Calculated properties

Within GFN1-xTB (tight binding), Pd (palladium) in Fm3̄m is found to have a volume of 16 Å³ per atom. When it is measured, the volume is 14.71 Å³/atom (diffraction).